HfB2 (hafnium diboride) (space group P-3m1), yttrium dopant on a hafnium site, site fraction 1/18 by r²SCAN -> lattice constant a 3.144 Å, lattice constant c 3.499 Å, mean distance from the doped site to its 12 nearest neighbours 2.552 Å, change in volume per atom 1.072 %
AgNO2 (silver nitrite) (space group Imm2) by r2SCAN+D3(BJ) -> lattice constant a 3.202 Å, lattice constant b 6.358 Å, lattice constant c 5.120 Å, density 4.902 g/cm³, mean distance to the nearest neighbour 1.503 Å, mean spacing of the layers 3.179 Å [observed: a = 3.528, b = 6.172, c = 5.181 Å (diffraction, on the paper's own axes), density 4.453 g/cm³]
ordered GeTe0.5Se0.5 (space group R3m) by GGA-PBEsol -> lattice constant a 4.046 Å, lattice constant c 40.61 Å, density 6.087 g/cm³, mean distance to the nearest neighbour 2.748 Å, shortest distance between two atoms 2.682 Å
NbMg14Ca (space group P-6m2) by GGA-PBEsol -> lattice constant a 6.419 Å, lattice constant c 10.17 Å
As2Se3 (arsenic selenide) (space group C2/m) by r2SCAN+D3(BJ) -> lattice constant a 13.62 Å, lattice constant b 3.730 Å, lattice constant c 9.472 Å, density 5.357 g/cm³, mean distance to the nearest neighbour 2.483 Å, β of the conventional cell 94.91 ° [observed: a = 13.37, b = 3.73, c = 9.31 Å (powder, diffraction, on the paper's own axes); As2Se3 (amorphous, glass): density 4.64 g/cm³]
WMoSe2Te2 (space group P-6m2), Bi substituting for Te, under +1.2% of biaxial strain in the (0001) plane, 12.5% Bi by PBE+D3(BJ) -> lattice constant a 3.416 Å, lattice constant c 13.33 Å, mean distance from the doped site to its 3 nearest neighbours 2.873 Å, change in volume per atom 0.790 %
NiPd2PtSi4 (space group P4mm), antimony dopant on a silicon site (next to 4 Ni, 1 Pd, 1 Pt and 4 Si), doped with 12.5% antimony and biaxially strained by -2.4% in the (001) plane by GGA-PBEsol -> lattice constant a 3.232 Å, lattice constant c 10.33 Å, mean distance from the doped site to its 10 nearest neighbours 2.642 Å, change in volume per atom 3.102 %
ordered AlSe0.5S0.5, ultrathin sheet by GGA-PBEsol -> lattice constant a 3.632 Å, height between the outermost atoms 4.842 Å
W (tungsten), (001)-oriented slab, ≈14-Å-thick layer by GGA-PBE -> lattice constant a 3.183 Å, mean distance to the nearest neighbour 2.705 Å, height between the outermost atoms 12.40 Å
WSeTe, phosphorus dopant on a selenium site in a sheet, site fraction 1/12 by r²SCAN -> lattice constant a 3.439 Å, height between the outermost atoms 3.487 Å, mean distance from the doped site to its 3 nearest neighbours 2.398 Å, change in area per atom 0.269 %
Ti2TaAlC2 (space group P63mc) by GGA-PBEsol -> lattice constant a 3.071 Å, lattice constant c 18.52 Å
NaHF2 (space group R-3m), Li substituting for Na, 1 in 8 by GGA-PBEsol -> lattice constant a 3.428 Å, lattice constant c 13.68 Å, mean distance from the doped site to its 6 nearest neighbours 2.115 Å, change in volume per atom -3.950 %